{"compound": "SnSi2Ge3", "space_group": "Imm2", "method": "PET-OMat-S (machine-learned potential)", "θD from elastic constants [K]": 343.8}
{"compound": "Ga4TeSe2S", "space_group": "P3m1", "system": "neutral Ga-on-Te antisite, 32-atom cell, from the pure elements", "method": "RPBE", "remark": "doubtful: it includes the strain energy of another functional's geometry", "formation enthalpy [eV]": 1.78}
{"compound": "Zn2Ge2As3P", "space_group": "C2", "method": "r²SCAN", "average distance from As to its 4 nearest neighbors [angstrom]": 2.443, "average distance from P to its 4 nearest neighbors [angstrom]": 2.357}
{"compound": "rhombohedral BaTiO3", "space_group": "R3m", "system": "N substituting for O, 1 in 21", "method": "PBEsol", "M_tot per cell [μ_B]": 1, "largest local magnetic moment (spin contribution) [μ_B]": 0.515}
{"compound": "vanadium disulfide", "space_group": "P-3m1", "method": "PBE+D3(BJ)", "volume [A^3/atom]": 16.0}
{"compound": "ordered Ga0.5Al0.5N(11-20) slab", "space_group": "P3m1", "system": "4.8 Å film", "method": "PBE", "valence band maximum below the vacuum level [eV]": 5.44}
{"compound": "CdZnO2", "space_group": "P3m1", "system": "(11-20) surface, 6.9 Å film", "method": "PBE", "theoretical bandgap [eV]": 0.93}
{"compound": "sodium lutetium sulfide", "space_group": "R-3m", "expt.": "a = 3.891 Å (X-ray diffraction)", "method": "LDA", "a-axis length [angstrom]": 3.807, "lattice parameter c [angstrom]": 19.40, "volumetric mass density [g/cm^3]": 5.364, "mean nearest-neighbor separation [angstrom]": 2.686, "minimum nearest-neighbour distance [angstrom]": 2.642}
{"compound": "Cs4Au6S5", "space_group": "P31m", "system": "neutral missing S atom (3-fold site), 30-atom cell, from the pure elements", "method": "PET-OMat-S (machine-learned potential)", "formation enthalpy [eV]": 1.65}
{"compound": "Cd2AsCl(11-20) slab", "space_group": "P3m1", "system": "4.5 Å film", "method": "PBE", "electron affinity [eV]": 3.74}
{"compound": "BaSr2Sn3O9", "space_group": "P-3m1", "method": "MACE-MPA-0 (machine-learned potential)", "volume [A^3/atom]": 14.1}
{"compound": "Ba2SrSi6(0 1 0) slab", "space_group": "C2/m", "system": "8.0 Å film", "method": "MACE-MPA-0 (machine-learned potential)", "surface formation energy [J/m2]": 0.55}